DFT results

crystal; space group; case; experimental value; functional; remark; theoretical band gap [eV]
Mn2PBr; R3m; -; -; DFT-PBEsol; not the ground state; 0.00
C3Si2; R3m, #160; biaxially strained by -3% in the (11-20) plane; -; DFT-PBE; doubtful: the gap is so narrow that the bands may be crossed or inverted; 0.11
PS3Si; Pc, #7; -; -; DFT (r2SCAN); -; 1.87
alpha-Tl; -; at p = 3 GPa; Tl (P63/mmc) at ambient pressure: band gap = 0 eV (a metal, no gap); DFT (r2SCAN); -; 0.00
Ta2Nb2C3Si; R3m; +1.5% uniaxial strain along [0001], other dimensions held; -; DFT (r2SCAN); -; 0.00
Janus SnSSe; P3m1; -; SnSSe (alloy, P-3m1): band gap = 1.59 eV (nanostructure, diffuse reflectance); GW (G0W0@PBE); -; 1.36
GeO7SiY2; Cm, #8; +1.5% [001] uniaxial strain; -; DFT-PBEsol; -; 4.32
Fe2GeO4; I-42m, #121; -; Fe2GeO4 (spinel, Fd-3m): optical gap = 2.3 eV (single crystal, approximate, optical absorption edge); AM05; "not the ground state; doubtful: it relaxed to a cell whose proportions differ from the given one's by over 8%"; 0.00
anatase-type O2Zr; I41/amd, #141; +1.5% [001] uniaxial strain; unstrained O2Zr (phase not stated): band gap = 5.8 eV (indirect); HSE06@PBE; -; 5.97
Ge2N2O; Cmc21; -; -; LAK; -; 3.27
Cs2PdI6; I4/mmm; -1% biaxial strain in the (001) plane; -; DFT-PBEsol; doubtful: the gap is so narrow that the bands may be crossed or inverted; 0.13
PbS2Sn; R-3m, #166; -; PbS2Sn (Pnma): optical gap = 1.05 eV; PBE0; -; 0.93